Computed values

PtSn4 (Ccce) by DFT (r2SCAN) → rms vibrational amplitude of Pt in the a direction at 298 K 0.082 Å, RMS atomic displacement (Pt, b axis, 298 K) 0.094 Å, rms displacement of Pt along c at 298 K 0.082 Å, rms vibrational amplitude of Sn in the a direction at 298 K 0.097 Å, RMS atomic displacement (Sn, b axis, 298 K) 0.100 Å, rms displacement of Sn along c at 298 K 0.098 Å
scheelite-type rubidium periodate by hybrid DFT (HSE06) → clamped-ion dielectric permittivity ε(∞) 2.49, index of refraction (n) 1.58, linear birefringence 0.018, electronic zero-frequency reflectivity R(0) 0.050, electronic polarisability 9.06 Å³ per formula unit [expt.: refractive index = 1.621 (powder, at 589 nm, along c, grain immersion in white light)]
Ti2RuPdSb2 (I-42d) by DFT (r2SCAN) → conduction-band Fröhlich electron–phonon coupling constant 0.427, binding energy of the electron polaron 14 meV, polaron effective mass m*p (electron) 1.5 m_e, Fröhlich polaron coupling constant for holes 0.375, binding energy E_pol of a hole polaron 12 meV, polaronic hole mass 1.1 m_e
Cu2ZnSnS4 (copper zinc tin sulfide) (I-42m), hole carriers by HSE06+SOC → S (600 K, doping 1e+18 cm⁻³) 669 μV/K, S (600 K, doping 1e+19 cm⁻³) 472 μV/K, S (600 K, doping 1e+20 cm⁻³) 280 μV/K, S (600 K, doping 1e+21 cm⁻³) 117 μV/K
Ba2ZnSe3 (Pnma), 300 K by r²SCAN+rVV10 → wavenumber below which modes carry 50% of the heat in a polycrystal with 100 nm grains 43 1/cm, wavenumber below which modes carry 90% of the heat in a polycrystal with 100 nm grains 100 1/cm
kesterite-type Ag2ZnGeSe4, hole carriers by r²SCAN+SOC (remark: The undoped crystal's own electrons and holes change the coefficient by 10 μV/K or more up to 10¹⁹ per cm³ at 900 K, and the second set's often at heavier doping and lower temperature too. Those values, of which some even have their sign reversed, hang on the gap, and on giving electrons and holes the same relaxation time. r2SCAN usually makes a gap too narrow. HSE06 gives these bands a gap of 1.23 eV) → S (300 K, doping 1e+18 cm⁻³) 450 μV/K, S (300 K, doping 1e+19 cm⁻³) 266 μV/K, S (300 K, doping 1e+20 cm⁻³) 137 μV/K, S (300 K, doping 1e+21 cm⁻³) 67 μV/K
BaSrHfZrO6 (P21) by DFT (r2SCAN) → rms vibrational amplitude of O in the a direction at 298 K 0.095 Å, RMS atomic displacement (O, b axis, 298 K) 0.107 Å, rms displacement of O along c at 298 K 0.096 Å
RbZnBP2O8 (P-1) by DFT (r2SCAN) → F_vib including zero-point energy at 50 K 96 meV atom⁻¹, F_vib including zero-point energy at 100 K 94 meV atom⁻¹, F_vib including zero-point energy at 200 K 85 meV atom⁻¹, F_vib including zero-point energy at 298 K 69 meV atom⁻¹, F_vib including zero-point energy at 600 K -8 meV atom⁻¹, F_vib including zero-point energy at 1000 K -160 meV atom⁻¹